Simulation summary

[DFT (PBEsol)] zinc telluride (ZnTe) [Pnma], at 2 GPa: volume per atom = 26.3 Å3/atom [measured: ZnTe (F-43m) at ambient pressure: volume = 28.08 Å³/atom (diffraction)]
[GFN1-xTB (tight binding)] CuAg9 [C2/m], +2% uniaxial strain parallel to [001]: volume per atom = 18.5 Å3/atom
[r2SCAN meta-GGA] GaAl3BN5 [R3m]: volume per atom = 9.8 Å3/atom
[DFT (PBEsol)] silver aluminum sulfide (AgAlS2) [Pna21]: volume per atom = 20.7 Å3/atom [measured: AgAlS2 (P3m1): volume = 18.14 Å³/atom (diffraction)]
[SG4] SnPb4Se5 [R-3m], at 4.5 GPa: volume per atom = 25.8 Å3/atom
[r2SCAN meta-GGA] Al2Mo5C2N [R-3m], at 15 GPa: volume per atom = 11.9 Å3/atom
[PET-OMat-S (machine-learned potential)] Ta5ZrSi4 [P4/m]: volume per atom = 16.3 Å3/atom
[SevenNet-l3i5 (machine-learned potential)] GaIrCaSrO6 [Cm], +2% uniaxial strain parallel to [001]: volume per atom = 12.1 Å3/atom
[DFT-LDA] WTaN2 [P-6m2], (0001) in-plane biaxial strain of -3.6%: volume per atom = 9.6 Å3/atom
[DFT (PBEsol)] NiPtCo3Ru5 [P4mm]: volume per atom = 12.3 Å3/atom
[DFT (PBEsol)] YCo3B2 [P6/mmm]: volume per atom = 10.5 Å3/atom [measured: volume = 11.11 Å³/atom (diffraction)]
[MACE-MPA-0 (machine-learned potential)] Pb3CdSe4 [P4/mmm], +2% biaxial strain in the (100) plane: volume per atom = 29.3 Å3/atom
[SOGGA11] GaSr2SiP [P21/m]: volume per atom = 30.1 Å3/atom
[r2SCAN meta-GGA] PdFeSb [P4/nmm], ferromagnetic alignment: volume per atom = 17.1 Å3/atom
[GFN1-xTB (tight binding)] Ga4AlInN6 [R3], +1% biaxial strain in the (11-20) plane: volume per atom = 13.6 Å3/atom
[r2SCAN meta-GGA] cubic antiperovskite SnBa3O: volume per atom = 32.7 Å3/atom [measured: volume = 32.34 Å³/atom (diffraction)]
[PET-OMat-S (machine-learned potential)] Mn2C [Pnnm]: volume per atom = 9.7 Å3/atom
[DFT (PBEsol)] Co2FeB [Pnma]: volume per atom = 9.2 Å3/atom
[r2SCAN meta-GGA] RhTa [Cmmm]: volume per atom = 15.8 Å3/atom
[DFT (PBEsol)] Ge2ZrTiO6 [Pm]: volume per atom = 13.2 Å3/atom
[DFT (PBEsol)] orthorhombic palladium monosilicide: volume per atom = 14.5 Å3/atom [measured: volume = 14.65 Å³/atom (diffraction)]
[DFT (PBEsol)] AuAgTa3 [Fmm2], I4mm-ordered: volume per atom = 17.2 Å3/atom
[r2SCAN+rVV10] Sr4Ba2N3H3 [C2/m], (010) in-plane biaxial strain of +0.5%: volume per atom = 20.4 Å3/atom
[CHGNet 0.3.0 (machine-learned potential)] cubic sodium selenoantimonate, at 1.5 GPa: volume per atom = 24.4 Å3/atom [measured: Na3SbSe4 (I-43m) at ambient pressure: volume = 26.38 Å³/atom (diffraction)]